First-principles data

We ran PBE on Sn2Cu3Au3 (#38) (-4.5% strain applied along the [010] axis) and found that its D(E) averaged from about 0.2 eV below to about 0.2 eV above EF is 0.261 states/eV per atom.

We ran PBEsol on hexagonal Ni2In (P63/mmc) (at 6 GPa) (remark: doubtful) and found that its D(E) averaged from about 0.2 eV below to about 0.2 eV above EF is 0.628 states/eV per atom.

When ZnLa (#221) is calculated with r2SCAN, the D(E) averaged from about 0.2 eV below to about 0.2 eV above EF is 1.008 states/eV per atom, the mean Fermi speed is 4.052 10⁵ m/s, the G_Hill is 26.51 GPa, the Hill-averaged Young's modulus is 67.44 GPa, the c11 is 72.03 GPa and the c12 is 37.99 GPa.

When Al5CuAg4 (#187) is calculated with LDA (VWN), the D(E) averaged from about 0.2 eV below to about 0.2 eV above EF is 0.239 states/eV per atom.

We ran LDA on Sn4In3Au (#12) and found that its D(E) averaged from about 0.2 eV below to about 0.2 eV above EF is 0.474 states/eV per atom.

When MoHfN2 (#164) is calculated with TPSS, the D(E) averaged from about 0.2 eV below to about 0.2 eV above EF is 0.265 states/eV per atom and the mean Fermi speed is 3.849 10⁵ m/s.

When Ti4CN3 (C2/m) (+2.25% biaxial strain in the (001) plane) is calculated with LDA, the D(E) averaged from about 0.2 eV below to about 0.2 eV above EF is 0.383 states/eV per atom.

When HfCrCN (#123) is calculated with LAK, the D(E) averaged from about 0.2 eV below to about 0.2 eV above EF is 0.207 states/eV per atom, the mean Fermi speed is 6.609 10⁵ m/s, the electron spin polarization in an energy window around EF is 37.42 % and the largest on-site spin moment is 2.600 μB.

We ran PBE on Pb2Si3C4Ge (#156) and found that its D(E) averaged from about 0.2 eV below to about 0.2 eV above EF is 0.154 states/eV per atom.

When nickel is calculated with PBE, the D(E) averaged from about 0.2 eV below to about 0.2 eV above EF is 1.672 states/eV per atom, the mean Fermi speed is 2.824 10⁵ m/s, the electron spin polarization in an energy window around EF is -78.92 % and the largest on-site spin moment is 0.677 μB. In experiments on it, the ordered moment is 0.62 μB (for Ni, neutron scattering).

When PtPd2Fe (#47) (+1.6% strain applied along the [010] axis) is calculated with PBEsol, the D(E) averaged from about 0.2 eV below to about 0.2 eV above EF is 0.973 states/eV per atom, the mean Fermi speed is 3.209 10⁵ m/s, the electron spin polarization in an energy window around EF is -32.01 %, the largest on-site spin moment is 3.110 μB, the ΔE vs. the undeformed cell is 1.555 meV atom⁻¹ and the longitudinal stress in uniaxial tension (+) or compression (−) is 2.275 GPa.

When HfZrTiN3 (P3m1) (-0.5% uniaxial strain along [0001]) is calculated with rev-vdW-DF2, the D(E) averaged from about 0.2 eV below to about 0.2 eV above EF is 0.350 states/eV per atom.

When a 2D form of iron(II) bromide (ε_biax = +3% in plane) is calculated with LDA (VWN), the D(E) averaged from about 0.2 eV below to about 0.2 eV above EF is 1.128 states/eV per atom, the electron spin polarization in an energy window around EF is -100 % and the largest on-site spin moment is 3.445 μB.

We ran PBE on PbSiGe2 (P-4m2) (remark: doubtful) and found that its D(E) averaged from about 0.2 eV below to about 0.2 eV above EF is 0.092 states/eV per atom.

We ran PBE on Co4WTi (#216) and found that its D(E) averaged from about 0.2 eV below to about 0.2 eV above EF is 1.595 states/eV per atom, its electron spin polarization in an energy window around EF is -16.21 % and its largest on-site spin moment is 0.410 μB.

When ZrW3Si4 (Pmm2) (+1% uniaxial strain along [010]) is calculated with PBE, the D(E) averaged from about 0.2 eV below to about 0.2 eV above EF is 0.445 states/eV per atom.